Computed values

We ran DFT (LDA) on HfTa2W3C6 (P4mm) (on the lattice of HfTa2Nb3C6) and found that its computed band gap is 0.00 eV.
We ran HSEsol on tetragonal LaMnSi (No. 129) and found that its computed band gap is 0.00 eV.
When trigonal ScInGaN₃ (No. 156) (at 3 GPa) is calculated with DFT-HSE06, the computed band gap is 2.84 eV.
When hexagonal CsPdH₃ (No. 194) is calculated with DFT (LDA), the computed band gap is 0.00 eV.
When rhombohedral In₄BN₂Sb₃ (No. 160) is calculated with DFT-HSE06, the computed band gap is 0.00 eV.
We ran DFT-PBEsol on trigonal Cd₃Mg₃S₂Se₄ (No. 156) and found that its computed band gap is 1.23 eV.
We ran DFT-HSE06 on PdPtSn4 (P4/mmm) and found that its computed band gap is 0.00 eV.
When trigonal CdBeZn₂S₄ (No. 156) is calculated with DFT-HSE06, the computed band gap is 2.94 eV.
When cubic ScHfPtPd (No. 216) is calculated with optB88-vdW, the computed band gap is 0.00 eV.
When trigonal Na₂NiO₂ (No. 164) is calculated with DFT (LDA), the computed band gap is 0.00 eV.
We ran RS-DDH on wurtzite CdS (No. 186) (+2% uniaxial strain along [11-20], other dimensions held) and found that its computed band gap is 2.20 eV. As measured, unstrained CdS (P63mc) has a band gap of 2.42 eV.
When rhombohedral CuSnAsTe (No. 160) is calculated with DFT (LDA), the computed band gap is 0.00 eV.
We ran DD-RSH-CAM on tetragonal perovskite KNbO₃ (-4.5% uniaxial strain along [001], other dimensions held) and found that its computed band gap is 3.71 eV.
We ran DFT-r2SCAN on HfPtO4 (I41md) and found that its computed band gap is 1.50 eV.
When monoclinic ordered ZnTe₀.₅Se₀.₅ (No. 8) (+2.4% biaxial strain in the (001) plane, other dimensions held) is calculated with DFT (LDA), the computed band gap is 0.85 eV. Experiment gives unstrained ZnTe0.5Se0.5 (alloy, F-43m) a band gap of 2.3 eV.
We ran DFT-PBEsol on monoclinic ordered In₀.₂₅Ga₀.₂₅Al₀.₅Sb₀.₅As₀.₅ (No. 8) and found that its computed band gap is 0.18 eV.